Computed values

With Tersoff (force field), we obtain for tetragonal GeSi5 (space group I-4m2) (-2.25% biaxial strain parallel to (001)) a V/N of 20 Å^3/atom. Calculations on cubic HfMg4O8Si (space group F-43m) with SCAN yield an effective mass of electrons of 0.39 m0. Calculations on rhombohedral CdCsO6P3 (space group R3) with GGA-PBEsol (remark: without LO-TO splitting) yield a maximum zone-center phonon frequency (no LO-TO splitting) of 1066 cm^-1. Experimentally, W (Im-3m) has a C44 of 151 GPa (bcc, single crystal, 298 K), a Poisson's ratio of 0.284 (bcc, 293 K), a longitudinal speed of sound of 5.41 km/s (bulk (plate) velocity, drawn), a transverse speed of sound of 2890 m/s (298 K, annealed) and a Debye temperature of 315 K (calorimetric, fit at T near theta/2). Calculations on W (space group Im-3m) with DFT-LDA yield a C44 of 145.4 GPa, a ν (Hill average) of 0.303, a longitudinal wave speed c_L in a polycrystal of 5.286 km s⁻¹, a polycrystalline shear wave velocity of 2.811 km s⁻¹ and a Debye temperature (elastic) of 375.9 K. With SevenNet-0 (machine-learned potential), we obtain for IrCuAl2 (space group P63mc) (+2.4% uniaxial strain along [1-100]) a V/N of 15 Å^3/atom. Calculations on Al2PAs (space group P3m1) (+1% biaxial strain in the (0001) plane) with DFT-LDA yield a minimum optical phonon frequency ω_min at the Γ point (imaginary modes negative) of 49.72 cm^-1, a direction-averaged optical dielectric constant of 8.920, a mean long-wavelength refractive index of 2.987 and a linear birefringence (e-ray index minus o-ray index) of -0.020. In the lab, La2O3 (P-3m1) shows a bulk modulus of 102 GPa (powder, high-pressure X-ray diffraction). Calculations on tetragonal lanthanum oxide La2O3 (space group P-4m2) with GGA-PBEsol yield a bulk modulus B of 97 GPa. Calculations on cubic AsB ((001) biaxial strain, ε_∥ = +1%, ε_⊥ = 0) with GGA-PBE yield a nearest-neighbor distance averaged over all atoms of 2.100 Å, a shortest B–neighbor distance in the first coordination shell of 2.100 Å and a longest B–neighbour distance in the first coordination sphere of 2.100 Å.